Within LAK, the point defect Mo<sub>Zr</sub> (site 4 of 4) in ZrTiN<sub>2</sub> (P4mm, no. 99) (doped with 25% molybdenum) is found to have a density of states within about 0.4 eV of the Fermi level of 0.478 states/eV per atom.
the (110) La<sub>5</sub>Ag<sub>4</sub>Al surface (P4/mmm, no. 123) (film thickness 10.6 Å) was studied in LDA (remark: doubtful: it includes the strain energy of another functional's geometry), where its surface energy equals 0.95 J/m².
The (001) surface of Y2ZrAs3 (I4/mmm) (16.8 Å film) was studied in HSE06, where its work function equals 3.20 eV.
Within CAM-B3LYP, Se substituting for Ni in Ni2GeO4 (Fd-3m) (12.5% Se) is found to have a calculated widest gap near the Fermi level of 5.303 eV, a calculated gap between filled and empty levels of 5.303 eV, a net spin moment of the cell of 14 μB and a largest spin moment on one atom of 1.753 μB.
Within HSE06, Co2Pt (I4/mmm) is found to have a calculated band gap of 0.00 eV.
Within HSE06, SnTaNbO6 (Cm) is found to have a lattice constant a of 9.945 Å, a lattice constant b of 3.837 Å, a lattice constant c of 7.727 Å, a density of 5.986 g/cm³, a mean distance to the nearest neighbour of 1.897 Å and a β of the conventional cell of 113.2 °.
Within HSE06+D3(BJ), the point defect Te<sub>Se</sub> (site 1 of 2) in epsilon-InSe (1 of 16 replaced) is found to have a calculated widest gap near the Fermi level of 1.145 eV and a calculated gap between filled and empty levels of 1.145 eV. Experiment gives undoped InSe (P-6m2) a band gap of 1.31 eV (4 K, near-band-edge photoluminescence peak).
the (110) MgYHgTl surface (F-43m, no. 216) (film thickness 10.2 Å) was studied in HISS+SOC (remark: doubtful: it includes the strain energy of another functional's geometry), where its surface energy equals 0.79 J/m².
Ti2NbSi6 (C222) was studied in PBEsol, where its formation energy equals -0.67 eV per atom.
Within r2SCAN, the (11-20) LiCrSe<sub>2</sub> surface (R-3m, no. 166) (film thickness 14.6 Å) is found to have a largest spin moment on one atom of 3.106 μB.
Within r2SCAN, N substituting for C (next to 3 Hf and 3 Ti) in Hf3TiC2S2 (P3m1) (1 in 8) is found to have a density of states within about 0.4 eV of the Fermi level of 0.257 states/eV per atom.
Within HSE06, the (001) NdTeCl surface (P4/nmm, no. 129) (film thickness 8.0 Å) is found to have a calculated band gap of 1.80 eV.
Within LDA, Ga substituting for Zn in Rb2ZnAsH (P21/m) (1 in 6) (remark: doubtful: it includes the strain energy of another functional's geometry) is found to have a substitution energy of 0.41 eV.
Within r2SCAN, Y<sub>2</sub>CoMnO<sub>6</sub> (P2<sub>1</sub>/c, no. 14) is found to have a shortest distance between two atoms of 1.904 Å.
Within PBEsol, the (11-20) Ba<sub>2</sub>Rh surface (P-3m1, no. 164) (film thickness 8.8 Å) is found to have a surface energy of 0.40 J/m².
Within LDA, the neutral point defect V<sub>Se</sub> (next to 3 Cu and 1 In) in Cu<sub>2</sub>InSe<sub>2</sub>S (Cc, no. 9) (vs. pure elements, 36 atoms/cell) (remark: doubtful: it includes the strain energy of another functional's geometry) is found to have a formation energy of 1.93 eV.